Q: What does DFT (r2SCAN) give for the AlIn3P4 (11-20) surface (space group R-3m) (3.8 Å thick)?
A: The surface energy is 0.52 J/m².

Task: estimate the DFT (r2SCAN) result for Si replacing Al (Si_Al) in Ag2AlS4Tl (space group I-4) (sublattice concentration 1/4).
Answer: lattice constant a 5.829 Å, lattice constant c 11.06 Å, mean distance from the doped site to its 4 nearest neighbours 2.145 Å and change in volume per atom 0.655 %

Q: What does DFT (r2SCAN) give for a neutral missing Au atom (V_Au) (site 1 of 2) in Au2PtZn (space group I-4m2) (simulation box of 32 atoms)?
A: The density of states within about 0.4 eV of the Fermi level is 0.269 states/eV per atom.

Q: What does hybrid DFT (HSE06) give for LaYAgZn (space group P4mm) (remark: doubtful: it includes the strain energy of another functional's geometry)?
A: The formation energy is -0.34 eV per atom.

Q: What does PET-OMat-S (machine-learned potential) give for the AlCNSi (11-20) surface (space group P3m1) (7.7 Å thick)?
A: The surface energy is 2.41 J/m².

Task: estimate the hybrid DFT (HSE06) result for CaI4Li2 (space group C2/m).
Answer: calculated smallest direct gap 5.120 eV

Q: What does DFT (r2SCAN) give for anti-ThCr2Si2-type BiLa2O2?
A: The lattice constant a is 4.078 Å and the lattice constant c is 14.24 Å.
In the lab, it shows a = 4.084 Å (powder).

Task: estimate the MS0 result for AlGaIn2O6 (space group R-3).
Answer: mean electron effective mass 0.25 electron masses

Q: What does OFR2 give for MoRu2Si (space group P4/mmm) (remark: doubtful: it includes the strain energy of another functional's geometry)?
A: The formation energy is -0.34 eV per atom.

Task: estimate the MACE-MPA-0 (machine-learned potential) result for Al2MgPdPt2Zr3 (space group Amm2) (remark: without LO-TO splitting).
Answer: highest zone-center phonon frequency 315 cm⁻¹

Task: estimate the hybrid DFT (HSE06) result for Ba replacing K (Ba_K) (site 1 of 2) in Cu2K4PSb (space group Amm2) (sublattice concentration 1/16).
Answer: calculated widest gap near the Fermi level 1.633 eV and calculated gap between filled and empty levels 0.000 eV

Q: What does DFT (PBEsol) give for Au replacing Ni (Au_Ni) in Ir2Ni (space group I4/mmm) (sublattice concentration 1/9)?
A: The density of states within about 0.4 eV of the Fermi level is 1.263 states/eV per atom.

Task: estimate the DFT (PBEsol) result for Ge3NiPt4Sr2 (space group P-4m2).
Answer: density of states within about 0.4 eV of the Fermi level 0.710 states/eV per atom, shear modulus (Hill average) 23.25 GPa, Young's modulus (Hill average) 65.54 GPa, elastic constant C11 162.0 GPa, elastic constant C12 72.19 GPa and elastic constant C13 118.9 GPa

Q: What does DFT (PBEsol) give for Ni2Si6Zr (space group Immm)?
A: The density of states within about 0.4 eV of the Fermi level is 0.407 states/eV per atom.

Task: estimate the PBEsol+DMFT result for Ag replacing Ti (Ag_Ti) (6-fold site) in NiTi2 (space group Fd-3m) (sublattice concentration 1/16).
Answer: largest lasting moment of a d shell in the paramagnet 0.280 μB and largest instantaneous moment of a d shell 1.679 μB

Q: What does rMGGAC give for Al7Pd2Y3 (space group R-3m)?
A: The density of states within about 0.4 eV of the Fermi level is 0.420 states/eV per atom.

Q: What does TASK give for Ge substituting for N (4-fold site) in LaTaN2O (space group P21/m) (1 in 12)?
A: The net spin moment of the cell is 1.002 μB and the largest spin moment on one atom is 0.322 μB.

Q: What does OFR2 give for P replacing As (P_As) (site 4 of 4) in As4GaIn7Sb4 (space group Pm) (sublattice concentration 1/8)?
A: The calculated gap between filled and empty levels is 0.000 eV.

Q: What does DSH give for Nb replacing Hf (Nb_Hf) in HfSe8SnZr2 (space group P-3m1) (sublattice concentration 1/4)?
A: The calculated gap between filled and empty levels is 0.000 eV and the largest spin moment on one atom is 0.701 μB.

Task: estimate the hybrid DFT (HSE06) result for CaMgO8W2 (space group I-4) (remark: doubtful).
Answer: hole mass (harmonic mean over directions) 1.936 m_e

Q: What does hybrid DFT (HSE06) give for a neutral N interstitial defect (N_i) in Au6SnZn8 (space group R-3) (vs. pure elements, 30 atoms/cell) (remark: doubtful: it includes the strain energy of another functional's geometry)?
A: The formation energy is 2.08 eV.

Q: What does DFT-LDA give for GaInO4Sr (space group Imma) (remark: doubtful: it includes the strain energy of another functional's geometry)?
A: The formation energy is -2.29 eV per atom.

Q: What does HISS+SOC give for Ge3Pd4Pt2 (space group Amm2)?
A: The calculated band gap is 0.00 eV.

Q: What does DFT (PBEsol) give for MoPt4W3 (space group Fmm2)?
A: The volume is 15.0 Å³ per atom.

Q: What does DFT (PBEsol) give for C3OTi4 (space group Pm-3m)?
A: The calculated band gap is 0.00 eV.

Task: estimate the DFT (r2SCAN) result for S2TeZn3 (space group Imm2).
Answer: volume 22.3 Å³ per atom

Q: What does DFT (PBEsol) give for Cu5Ni5Sc2 (space group Pmmm)?
A: The density of states within about 0.4 eV of the Fermi level is 0.727 states/eV per atom.

Q: What does PET-OMat-S (machine-learned potential) give for Ga4Y (space group Imma)?
A: The bulk modulus is 66 GPa.

Task: estimate the DFT (r2SCAN) result for Ag2MgSrZn (space group C2).
Answer: density of states within about 0.4 eV of the Fermi level 0.464 states/eV per atom

Q: What does DFT (PBEsol) give for Au substituting for Ir (site 1 of 4) in Ti2Ir9Co (space group P4/mmm) (1 in 36) (remark: not the ground state)?
A: The substitution energy is 0.85 eV.

Task: estimate the DFT (r2SCAN) result for the (100) surface of Zr3SiN (space group Cmcm) (5.1 Å film).
Answer: surface energy 2.32 J/m²

Task: estimate the DFT (PBEsol) result for a neutral Pt vacancy (site 3 of 3) in Ca2MgPt4Al3 (space group P-4m2) (40-atom cell, from the pure elements).
Answer: formation energy 2.59 eV